Simulation summary

1. Na6Cl5I in Cmmm, No. 65, under biaxial strain of +1.5% in the (001) plane: DFT (PBEsol) volume 25 Å³/atom
2. monoclinic Nb6C5: r2SCAN meta-GGA D(E) averaged from about 0.4 eV below to about 0.4 eV above EF 0.324 states/eV per atom
3. LiCoPO4 in Pnma: PBE+U largest single-site spin moment (m_max) 2.750 μB [measured: ordered moment = 3.54 μB (for Co, at a low temperature, by neutron diffraction, on a single crystal)]
4. TiGeO4 in Cmmm, No. 65: GW (G0W0 from PBE) calculated Eg 2.7 eV
5. LaBi2FeO6 in R3, No. 146, pressurized to 15 GPa: r2SCAN meta-GGA relative change in volume ΔV/V0 -12.25 %
6. GeSi5N8 in R-3m, No. 166, under biaxial strain of -1.5% in the (0001) plane: GFN1-xTB (tight binding) volume 9 Å³/atom
7. Ta2WS6 in Cm: DFT-LDA D(E) averaged from about 0.2 eV below to about 0.2 eV above EF 0.543 states/eV per atom
8. TiTaSiGe in Pmmm, +2% biaxial strain in the (001) plane: DFT (PBEsol) volume 16 Å³/atom
9. Cs2AgLaCl6 in Fm-3m, No. 225: PET-OMAD-S (machine-learned potential) E_f -1.7 eV/atom
10. MgZnO2 in R3m, No. 160: WC volume 12 Å³/atom
11. Ni2VSi in Pmm2, No. 25: PW91 volume 12 Å³/atom
12. GaB3N4 in Imm2, No. 44, pressurized to 3 GPa: rev-vdW-DF2 (remark: doubtful) hole conductivity effective mass (directional harmonic mean) 0.754 m0
13. SnSiO4 in Cmmm: AM05 calculated Eg 1.7 eV
14. Hg4SSe3 in P3m1, -1.2% biaxial strain in the (0001) plane: r2SCAN meta-GGA (0001) out-of-plane strain 1.086 %
15. ZrCuInBi in P4/nmm, No. 129, under biaxial strain of +1% in the (001) plane: DFT (PBE) (remark: doubtful) mean in-plane normal stress in the tension-positive convention 1.191 GPa
16. Al3V3N8 in P-6, No. 174: DFT (PBE) (remark: doubtful) D(E) averaged from about 0.4 eV below to about 0.4 eV above EF 0.174 states/eV per atom